* Ga2Si2O7 (C2/m): SCAN direction-averaged hole mass mh (harmonic mean) 1.627 mₑ
* In3Pt2 (P-3m1), -4.5% uniaxial deformation along [0001]: WC density of states N(E) averaged over approximately EF ± 0.2 eV 0.240 states/eV per atom
* hexagonal barium difluoride, 16 GPa: r2SCAN+D3(BJ) atomic volume 14 Å3/atom; vs lab value: BaF2 (Fm-3m) at ambient pressure: volume 19.86 Å³/atom (diffraction)
* CoRhTiGe (R3m), biaxial ε∥ = -0.8%, (0001) plane: DFT-PBEsol out-of-plane strain ε⊥ for the (0001) orientation 0.720 %